Computed values

Compound; Symmetry; System; Theory; Remark; Result; lab value
LaYAg₂; Amm2; -; GAM; doubtful: it relaxed to a cell whose proportions differ from the given one's by over 8%; "electronic density of states near the Fermi level (within about 0.2 eV) 1.318 states/eV per atom; mean magnitude of the group velocity on the Fermi surface 1.856 10⁵ m/s"; -
Zr₄Ag; I4/mmm; -; PBEsol+SOC; -; electronic density of states near the Fermi level (within about 0.2 eV) 0.935 states/eV per atom; -
tantalum tetraboride; P6₃/mmc; -; PBEsol; -; electronic density of states near the Fermi level (within about 0.2 eV) 0.253 states/eV per atom; -
Zr₃C₂; P3̄m1; -; rev-vdW-DF2; -; electronic density of states near the Fermi level (within about 0.2 eV) 0.508 states/eV per atom; -
NbTaCr; Imma; -; HSE06; -; electronic density of states near the Fermi level (within about 0.2 eV) 0.407 states/eV per atom; -
Na₂Rh; Fm3̄m; at 3 GPa; HSE06; doubtful: a missing or small moment may come from starting with too little spin, or none; "electronic density of states near the Fermi level (within about 0.2 eV) 0.317 states/eV per atom; highest spin magnetic moment among all atomic sites 0.009 Bohr magnetons"; -
MnNiAl; P4/nmm; -; rMS-RPBEl; -; electronic density of states near the Fermi level (within about 0.2 eV) 0.877 states/eV per atom; -
Pt₂Fe₇; P3̄1m; -; PBEsol; -; "electronic density of states near the Fermi level (within about 0.2 eV) 0.997 states/eV per atom; spin polarization ratio near the Fermi energy -60.71 %; highest spin magnetic moment among all atomic sites 2.746 Bohr magnetons"; -
Al₂In; C2/m; -; LDA; -; electronic density of states near the Fermi level (within about 0.2 eV) 0.433 states/eV per atom; -
IrPt₃Rh₄; R3̄m; at 3 GPa; r²SCAN; -; electronic density of states near the Fermi level (within about 0.2 eV) 1.440 states/eV per atom; -
CdI2-type zirconium ditelluride; -; -; MS0; -; "electronic density of states near the Fermi level (within about 0.2 eV) 0.251 states/eV per atom; mean magnitude of the group velocity on the Fermi surface 4.212 10⁵ m/s"; -
WMo5; P-3m1; -; TPSS; -; electronic density of states near the Fermi level (within about 0.2 eV) 0.590 states/eV per atom; -
ScInZr2N4; Cmmm; -; rMS-RPBEl; -; electronic density of states near the Fermi level (within about 0.2 eV) 0.236 states/eV per atom; -
ZrNi₂P₂; I4/mmm; -1% (100) biaxial strain; MS-B86bl; -; "electronic density of states near the Fermi level (within about 0.2 eV) 0.301 states/eV per atom; energy relative to the unstrained structure 2.933 meV/atom; average of the two in-plane principal stresses (tension taken as positive) -3.791 GPa"; -
L10 NiFe; P4/mmm; uniaxially strained by -3% along [100]; PBEsol; -; "electronic density of states near the Fermi level (within about 0.2 eV) 0.644 states/eV per atom; mean magnitude of the group velocity on the Fermi surface 4.469 10⁵ m/s; spin polarization ratio near the Fermi energy -20.97 %; highest spin magnetic moment among all atomic sites 2.495 Bohr magnetons; uniaxial stress (tension positive) -9.925 GPa"; unstrained NiFe (alloy, Fm-3m): ordered moment 2.6 μB (for Fe, neutron diffuse scattering)
TaIrAu; Imm2; -; SOGGA; -; "electronic density of states near the Fermi level (within about 0.2 eV) 0.491 states/eV per atom; mean magnitude of the group velocity on the Fermi surface 4.706 10⁵ m/s; free-carrier plasma energy averaged over all directions 4.482 eV; directionally averaged resistivity–mean free path product 13.24 10⁻¹⁶ Ω m²"; -